Simulation summary

Sc3Rh4Zn (R-3m) by HISS -> calculated E_gap 0.00 eV
Mo1 Rh2 Zn1 (P4/mmm, #123), (110) slab, slab thickness = 5.9 Å by HSE -> calculated E_gap 0.00 eV
Bi1 Br1 Ca1 O2 (P21/m, #11) by TASK -> calculated E_gap 4.79 eV
Ga1 Pd2 Sr2 (Fdd2, #43), (100) slab, slab thickness = 7.6 Å by HSE -> calculated E_gap 0.00 eV
In1 Pd2 Zr1 (P4/mmm, #123) by LDA (VWN) -> calculated E_gap 0.00 eV; vs lab value: In1 Pd2 Zr1 (Heusler, Fm-3m): band gap 0 eV (a metal, no gap)
Cd1 Sn1 Te4 Zn2 (C2/m, #12), (100) slab, slab thickness = 13.7 Å by HSE -> calculated E_gap 0.00 eV
Sc1 Zn2 (P6/mmm, #191), (11-20) slab, slab thickness = 10.7 Å by r²SCAN -> calculated E_gap 0.00 eV
Bi1 In5 (R32, #155) by HSE12s -> calculated E_gap 0.00 eV
Ba4SiGeTe8 (Pm) by HSE -> calculated E_gap 1.40 eV
Al4 V5 (I4/mmm, #139), (110) slab, slab thickness = 12.2 Å by HSE -> calculated E_gap 0.00 eV
Ru1 Ti3 Zn2 (P4/mmm, #123) by HISS -> calculated E_gap 0.00 eV
HfZrVN3 (Imm2), (010) surface, 4.4 Å film by GGA-PBEsol -> calculated E_gap 0.00 eV
Cr1 P1 S3 Te1 (C2/m, #12), sheet, 2-layer by rVV10 -> calculated E_gap 0.34 eV
Cu2 Zn3 (Fdd2, #43) by HSEsol -> calculated E_gap 0.00 eV
vacancy-ordered double perovskite cesium hexachlorotellurate(IV), (111) slab, slab thickness = 6.0 Å by PBE0@PBE -> calculated E_gap 4.31 eV; vs lab value: bulk Cs2TeCl6 (Fm-3m): optical gap 2.51 eV (powder, optical absorption edge)
Nb2 S5 (C2/c, #15) by evGW0@r2SCAN -> calculated E_gap 1.01 eV
NdIrSi3 (I4mm), (100) surface, 4.2 Å film by GGA-PBEsol -> calculated E_gap 0.00 eV
Ni1 Pt2 (I4/mmm, #139), (001) slab, slab thickness = 11.0 Å by rVV10 -> calculated E_gap 0.00 eV
As2 B5 P1 Sb2 (Imm2, #44), (010) slab, slab thickness = 6.9 Å by vdW-DF2 -> calculated E_gap 0.46 eV
Ta2 W1 (P-3m1, #164), (10-10) slab, slab thickness = 7.9 Å by TM -> calculated E_gap 0.00 eV
Rh2 Ta1 (Cmcm, #63), (001) slab, slab thickness = 9.7 Å by HSE -> calculated E_gap 0.00 eV
Ca2 Ge1 S4 (Fddd, #70), (010) slab, slab thickness = 12.1 Å by r2SCAN+rVV10+SOC -> calculated E_gap 2.57 eV
CoPt2Ni2Si4, (11-20) film, about 8 Å thick, with Ru for the outermost Co by HSE -> calculated E_gap 0.00 eV
Cr1 Fe5 Ni6 (C2/m, #12) by HISS -> calculated E_gap 0.00 eV